Computed values

Formula & Space group & Case & Theory & Remark & Heat of formation [eV per atom] & observed \\
\hline
La4Cu6MnS10 & P-1 & - & revPBE+D3 & D3 may have made this false & -1.25 & - \\
monoclinic lithium metazirconate & C2/c & - & MS2 & - & -2.81 & formation enthalpy -1762.3 kJ/mol (298 K) \\
YCu & Pm-3m & - & r²SCAN & - & -0.22 & formation enthalpy -39 kJ/mol \\
Nowotny–Juza lithium zinc nitride & - & - & LDA & - & -0.51 & formation enthalpy -137 kJ/mol, or -0.475 eV/atom (powder, high-temperature oxide melt drop solution calorimetry) \\
titanium mononitride & - & - & r2SCAN-L & - & -1.86 & formation enthalpy -338 kJ/mol, or -1.75 eV/atom (rock-salt (B1), 293 K) \\
L21 Pd2ZrAl & - & - & HSE & - & -0.94 & - \\
ZrGeTe4 & Cmc2_1 & - & HSEsol & - & -0.63 & - \\
erbium orthoferrite & Pnma & - & GGA-PBEsol & - & -2.52 & formation enthalpy -1400 kJ/mol (298.15 K, solid-state electrochemical cells and DSC) \\
KYbSiS4 & P21 & - & HSEsol & - & -1.47 & - \\
W10O29 & P2/m & - & PBE0 & - & -2.11 & formation enthalpy -16200 kJ/mol for W20O58 (monoclinic) \\
Na2Ga2GeS6 & Fdd2 & - & HSEsol & - & -0.93 & - \\
D022 TaPd3 & I4/mmm & on the r2SCAN structure & RPA & - & -0.52 & formation enthalpy -144.4 kJ/mol (direct synthesis calorimetry at 1473 K) \\
barium chromate(V) & R-3m & - & BLYP & - & -2.67 & - \\
CaTi2O4-type magnesium chromite & - & - & r2SCAN+D4 & - & -2.59 & MgCr2O4 (Fd-3m): formation enthalpy -426.3 kcal/mol (298 K) \\
LaAgSb2 & P4/nmm & - & RPBE & - & -0.73 & - \\
Mn5Si3-type Zr5Si3 & P63/mcm & - & OFR2 & - & -0.84 & formation enthalpy -613 kJ/mol, or -0.794 eV/atom \\
AgBiP2S6 & P-1 & - & BEEF-vdW & it relaxed far from the starting structure & -0.28 & - \\
Ba5Nb4O15 & P-3m1 & - & GGA-PBEsol & - & -3.02 & - \\
GdB6 & Pm-3m & - & LDA & - & -0.47 & - \\
zircon-type lutetium orthovanadate & I4_1/amd & - & BEEF-vdW & - & -3.01 & - \\
gallium(III) bromide & P2_1/c & - & PET-MAD (a learned potential that was trained on r2SCAN), at its own relaxed structure and not DFT's & - & -0.94 & GaBr3 (phase not stated): formation enthalpy -386.6 kJ/mol (298 K) \\
cerussite (PbCO3) & Pnma & - & SCAN & - & -1.47 & formation enthalpy -699.2 kJ/mol (cerussite, 298.15 K) \\
cesium silver antimony chloride double perovskite & - & - & HSE & - & -1.38 & - \\
GdRh2Si2 & I4/mmm & - & BLYP & - & -0.97 & - \\
orthorhombic chromium monoboride & - & - & vdW-DF-cx & - & -0.55 & formation enthalpy -75.3 kJ/mol (298.15 K) \\
CeN & Fm-3m & - & OFR2 & - & -1.65 & formation enthalpy -78.2 kcal/mol, or -1.7 eV/atom (298 K) \\
triclinic silver dimolybdate & - & - & r2SCAN+D4 & - & -1.62 & - \\
defect chalcopyrite zinc indium telluride & - & - & LDA & - & -0.32 & - \\
jeppeite (potassium hexatitanate) & C2/m & - & GGA-PBE & - & -2.94 & - \\
K3Cu3Th2S7 & Cmcm & - & optB86b-vdW & - & -1.41 & - \\
BaGa4Se7 & Pc & - & vdW-DF2 & - & -0.87 & - \\
β-palladium hydride & - & - & r2SCANh & - & -0.09 & - \\